Computed values

We ran r²SCAN+U on beta-MnO2 (space group P42/mnm, No. 136) (calculated at 600 K) and found that its a-axis phonon thermal conductivity κ_ph is 20 W m⁻¹ K⁻¹, its lattice thermal conductivity κ_l in the b direction is 20 W m⁻¹ K⁻¹ and its κ_lat (c axis) is 38 W m⁻¹ K⁻¹.
We ran r2SCAN on Dy3CuGeS7 (space group P63, No. 173) (calculated at 300 K) and found that its lattice contribution to the thermal conductivity is 2.0 W m⁻¹ K⁻¹, its κ_L (isotopically pure) is 2.0 W m⁻¹ K⁻¹, its lattice thermal conductivity κ_L for 100 nm grains is 1.4 W m⁻¹ K⁻¹, its lattice heat diffusivity is 1.1 mm²/s, its isochoric volumetric heat capacity is 1.85 MJ/(m³ K) and its heat-capacity-weighted anharmonic linewidth (% of frequency) is 1.9.
We ran r2SCAN on CaCd2P2 (space group P-3m1, No. 164) (calculated at 300 K) and found that its a-axis phonon thermal conductivity κ_ph is 3.8 W m⁻¹ K⁻¹, its lattice thermal conductivity κ_l in the b direction is 3.8 W m⁻¹ K⁻¹ and its κ_lat (c axis) is 2.9 W m⁻¹ K⁻¹.
When Ni4B3 (space group Pnma, No. 62) (calculated at 300 K) is calculated with r2SCAN (remark: metallic, and in good metals electrons carry most of the heat; the lattice part leaves out scattering by electrons, so may be too high), the lattice contribution to the thermal conductivity is 8.2 W m⁻¹ K⁻¹, the κ_L (isotopically pure) is 8.5 W m⁻¹ K⁻¹, the lattice thermal conductivity κ_L for 100 nm grains is 5.6 W m⁻¹ K⁻¹, the lattice heat diffusivity is 2.1 mm²/s, the isochoric volumetric heat capacity is 3.91 MJ/(m³ K) and the heat-capacity-weighted anharmonic linewidth (% of frequency) is 1.5.
When Na2CoSe2 (space group Ibam, No. 72) (calculated at 300 K) is calculated with r2SCAN, the lattice contribution to the thermal conductivity is 1.3 W m⁻¹ K⁻¹, the κ_L (isotopically pure) is 1.3 W m⁻¹ K⁻¹, the lattice thermal conductivity κ_L for 100 nm grains is 1.0 W m⁻¹ K⁻¹, the lattice heat diffusivity is 0.76 mm²/s, the isochoric volumetric heat capacity is 1.73 MJ/(m³ K) and the heat-capacity-weighted anharmonic linewidth (% of frequency) is 4.4.
When ZnSc2Se4 spinel (calculated at 300 K) is calculated with r2SCAN, the lattice contribution to the thermal conductivity is 6.6 W m⁻¹ K⁻¹, the κ_L (isotopically pure) is 6.7 W m⁻¹ K⁻¹, the lattice thermal conductivity κ_L for 100 nm grains is 3.5 W m⁻¹ K⁻¹, the lattice heat diffusivity is 4.0 mm²/s, the isochoric volumetric heat capacity is 1.65 MJ/(m³ K) and the heat-capacity-weighted anharmonic linewidth (% of frequency) is 1.4.
When SrTiTeO6 (space group P-31c, No. 163) (calculated at 600 K) is calculated with r2SCAN, the lattice contribution to the thermal conductivity is 3.0 W m⁻¹ K⁻¹, the κ_L (isotopically pure) is 3.0 W m⁻¹ K⁻¹, the lattice thermal conductivity κ_L for 100 nm grains is 2.5 W m⁻¹ K⁻¹, the lattice heat diffusivity is 1.1 mm²/s, the isochoric volumetric heat capacity is 2.73 MJ/(m³ K) and the heat-capacity-weighted anharmonic linewidth (% of frequency) is 3.9.
We ran r²SCAN+rVV10 on SrCaZnSbAs (space group Cmc21, No. 36) (calculated at 600 K) and found that its lattice contribution to the thermal conductivity is 1.3 W m⁻¹ K⁻¹, its κ_L (isotopically pure) is 1.3 W m⁻¹ K⁻¹, its lattice thermal conductivity κ_L for 100 nm grains is 1.1 W m⁻¹ K⁻¹, its lattice heat diffusivity is 0.84 mm²/s, its isochoric volumetric heat capacity is 1.50 MJ/(m³ K) and its heat-capacity-weighted anharmonic linewidth (% of frequency) is 3.4.
When Mg2CdZnO4 (space group I-42m) (at 600 K) is calculated with r2SCAN, the a-axis phonon thermal conductivity κ_ph is 12 W m⁻¹ K⁻¹, the lattice thermal conductivity κ_l in the b direction is 12 W m⁻¹ K⁻¹ and the κ_lat (c axis) is 6.3 W m⁻¹ K⁻¹.
When lonsdaleite Si (calculated at 300 K) is calculated with r2SCAN, the lattice contribution to the thermal conductivity is 120 W m⁻¹ K⁻¹, the κ_L (isotopically pure) is 130 W m⁻¹ K⁻¹, the lattice thermal conductivity κ_L for 100 nm grains is 39 W m⁻¹ K⁻¹, the lattice heat diffusivity is 77 mm²/s, the isochoric volumetric heat capacity is 1.63 MJ/(m³ K) and the heat-capacity-weighted anharmonic linewidth (% of frequency) is 0.30. In the lab, Si (Fd-3m) shows a thermal conductivity of 156 W/(m K) (300 K, handbook value).
When RbHoSe2 (space group R-3m, No. 166) (calculated at 300 K) is calculated with r²SCAN+rVV10, the a-axis phonon thermal conductivity κ_ph is 4.0 W m⁻¹ K⁻¹, the lattice thermal conductivity κ_l in the b direction is 4.0 W m⁻¹ K⁻¹ and the κ_lat (c axis) is 2.3 W m⁻¹ K⁻¹.
We ran r2SCAN on ordered LiTa0.125Nb0.875O3 (space group R3, No. 146) (calculated at 600 K) and found that its lattice contribution to the thermal conductivity is 2.3 W m⁻¹ K⁻¹, its κ_L (isotopically pure) is 2.3 W m⁻¹ K⁻¹, its lattice thermal conductivity κ_L for 100 nm grains is 2.1 W m⁻¹ K⁻¹, its lattice heat diffusivity is 0.63 mm²/s, its isochoric volumetric heat capacity is 3.61 MJ/(m³ K) and its heat-capacity-weighted anharmonic linewidth (% of frequency) is 7.8.